Calculated properties

With DD-r²SCANH with spin-orbit coupling, we obtain for Au2LiCs [Pmmn] a theoretical Eg of 1.21 eV. With r2SCAN, we obtain for RaYMn2O5 [P4/mmm] a crystallographic density Dx of 7.08 g/cm3, an E_compound − E_competing phases of -38 meV/atom, a cohesive energy of the solid of 5.68 eV/atom and a total DOS at the Fermi energy of 0.09 per eV per atom. With r2SCAN, we obtain for AuCl (aurous chloride) [I41/amd] a heat of formation of -0.32 eV/atom. Measurements on AuCl (I41/amd) find a formation enthalpy of -34.7 kJ/mol (298.15 K). Calculations on RuLaGeH [P4/nmm] with r2SCAN yield a heat of formation of -0.76 eV/atom. With r²SCAN+rVV10, we obtain for Tl2AgCuTe2 [Pmc21] an elastic shear modulus of 17 GPa and a modulus of elasticity in tension of 44 GPa. With r²SCAN+rVV10, we obtain for TlGdSe2 [R-3m] a heat of formation of -1.57 eV/atom. Calculations on Ba2CoMoO6 [I4/mmm] with r2SCAN yield a largest atomic magnetic moment of 2.58 μ_B, a volume magnetization μ0M of 0.00 T and an energy of the lowest non-ferromagnetic order relative to the ferromagnetic state of -12 meV per magnetic atom. In the lab, Ba2CoMoO6 (Fm-3m) shows an ordered moment of 2 μB (for Co, 4 K, neutron diffraction). Calculations on Lu2Te3 (lutetium sesquitelluride) [R-3c] with r²SCAN+rVV10 yield a crystallographic density Dx of 7.33 g/cm3, an E_compound − E_competing phases of 42 meV/atom and a cohesive energy of the solid of 4.85 eV/atom. In experiments on Lu2Te3 (orthorhombic, Fddd), the density is 7.8 g/cm³ (298 K). With r²SCAN+rVV10, we obtain for Mo2S3 (molybdenum(III) sulfide) [P21/m] a net spin moment of 0.03 Bohr magnetons per atom. Calculations on inverse spinel cupric ferrite [Imma] (double counting: following, kelvin: 600) with PBEsol+DMFT at 600 K yield a proportion of states on the magnetic ions at the poorer edge of the DMFT band gap, defined as 0 if the gap is absent or set by a broad band of 4 %. With PBEsol+DMFT at 600 K, paramagnetic, we obtain for TaRuNa2O6 [P21/c] (double counting: following, kelvin: 600) a paramagnetic DMFT band gap of 0.8 eV, a largest long-lived local moment along one axis in paramagnetic DMFT of 2.3 μ_B and a largest single-axis instantaneous local moment from dynamical mean-field theory of 2.61 μ_B. Calculations on Ti2HfN3Br3 [Pmmn] with PBE yield a V/N of 22.1 Å^3/atom.